First-principles data

Cd3Mg2Se5 [R3m, no. 160], under +3.6% shear between [1-100] and [11-20] | r2SCANh | calculated band gap 1.97 eV
Ca2Si3 [Immm, no. 71] | r2SCAN meta-GGA | density of states within about 0.2 eV of the Fermi level 0.403 states/eV per atom | Drude plasma energy (mean over directions) 5.564 eV | resistivity times mean free path, ρλ (mean over directions) 13.33 10⁻¹⁶ Ω m²
TaInSeCl4 [C2] | DD-r2SCANH | calculated band gap 3.02 eV
In3GaSe2S2 [R3m, no. 160], +2% biaxial (0001) strain at constant perpendicular cell length | HSE06+D3(BJ) | lowest optical phonon at the zone centre (negative if imaginary) 21.77 cm⁻¹
lithium aluminum disulfide (LiAlS2) [P-4m2, no. 115] | RPA@r2SCAN | formation energy -1.60 eV/atom
CaAgI5Br [P1, no. 1], with the lattice vectors of SrAgI5Br | r2SCAN meta-GGA (remark: doubtful: it relaxed to a cell whose proportions differ from the given one's by over 8%) | density of states within about 0.2 eV of the Fermi level 0.522 states/eV per atom
Ti2Ge5C7 [R3m, no. 160], (0001) plane strained biaxially by +1.2% | PET-OMat-S (machine-learned potential) | energy relative to the unstrained cell 4.286 meV/atom | mean in-plane stress, positive in tension 4.314 GPa
NaGaGeSe3S [P1] | r2SCAN meta-GGA | electron effective mass 0.40 m_e
CsInBr3 [Imm2] | r2SCAN meta-GGA | volume 45.0 Å³/atom
V4Cr [R-3m, no. 166] | DFT (PBEsol) | density of states within about 0.2 eV of the Fermi level 1.367 states/eV per atom | shear modulus (Hill average) 39.66 GPa | Young's modulus (Hill average) 112.0 GPa | elastic constant C11 257.7 GPa | elastic constant C12 188.2 GPa | elastic constant C13 186.1 GPa
CsPdBr3 [C2/m, no. 12], (100) plane strained biaxially by +3% | r2SCAN meta-GGA | longest distance from Br to its first shell of neighbours 2.466 Å | strain normal to the (100) plane -3.039 %
cubic SrTiO3 [Pm-3m] | r2SCAN+D3(BJ)-ATM (remark: without LO-TO splitting) | highest zone-center phonon 540 cm-1 [experiment: highest zone-centre phonon = 546 cm⁻¹ (cubic perovskite, earlier experimental reports)]
Sn2SSe [I41/amd, no. 141] | BEEF-vdW | lowest optical phonon at the zone centre (negative if imaginary) -84.79 cm⁻¹
Na2TlNbO4 [I-42m, no. 121], (001) plane strained biaxially by -1% | r2SCAN meta-GGA (remark: without LO-TO splitting) | highest zone-center phonon 809 cm-1
InGaAl3Sb5 [Imm2, no. 44] | r2SCAN meta-GGA | calculated smallest direct gap 0.947 eV
Y3Au2In [P4/mmm, no. 123], (100) plane strained biaxially by +2% | DFT (PBEsol) | density of states within about 0.2 eV of the Fermi level 0.689 states/eV per atom | energy relative to the unstrained cell 5.588 meV/atom | mean in-plane stress, positive in tension 2.061 GPa
L12 TiNi3 [Pm-3m] | PET-OMat-S (machine-learned potential) (remark: without LO-TO splitting) | highest zone-center phonon 271 cm-1
CdZn3S4 [Pmm2, no. 25] | DFT (PBEsol) | volume 20.5 Å³/atom
LaCoO3 [Imma] | HISS (remark: doubtful) | calculated band gap 3.67 eV [experiment: LaCoO3 (perovskite, R-3c): band gap = 0.8 eV (approximate value)]
Zn2STe [R3m, no. 160] | DFT (PBEsol) | volume 23.4 Å³/atom
Mg3SSe2 [Immm], -2% biaxial strain in the (001) plane | r2SCAN meta-GGA (remark: without LO-TO splitting) | highest zone-center phonon 275 cm-1
Ni3PdZn8 [Pm-3m, no. 221] | DFT (PBEsol) (remark: without LO-TO splitting) | highest zone-center phonon 242 cm-1
NbPt2 [Immm, no. 71], under +1.5% shear between [100] and [001] | r2SCAN meta-GGA (remark: without LO-TO splitting) | highest zone-center phonon 194 cm-1
InScB2N4 [I-42m, no. 121] | HSE06 hybrid DFT | calculated smallest direct gap 3.501 eV